Calculated properties

V$_5$FeRu$_2$ (I4/mmm, tetragonal)
functional: DFT (r2SCAN)
average volume per atom: 13.0 Å3/atom

Ca$_3$CuAg (P2$_1$/m, monoclinic)
functional: DFT (r2SCAN)
average volume per atom: 27.9 Å3/atom

Ni$_{12}$Al$_3$As (P4/mmm, tetragonal)
functional: DFT (r2SCAN)
average volume per atom: 11.0 Å3/atom

FePO4 (I-4)
functional: r2SCAN+U
average volume per atom: 16.6 Å3/atom
experimental value: FePO4 (P3121): volume = 13.66 Å³/atom (293 K, diffraction)

YCuF$_6$ (R$\bar{3}$, rhombohedral)
functional: DFT (r2SCAN)
average volume per atom: 13.7 Å3/atom

Ra(OH)At·4H$_2$O (P$\bar{1}$, triclinic)
functional: r2SCAN+rVV10
average volume per atom: 12.8 Å3/atom

Cs$_3$KTh$_2$S$_6$ (C2/m, monoclinic)
functional: r2SCAN+rVV10
average volume per atom: 32.5 Å3/atom

Nb$_3$V$_2$Ge$_3$ (P6$_3$/mcm, hexagonal)
functional: DFT (r2SCAN)
average volume per atom: 15.4 Å3/atom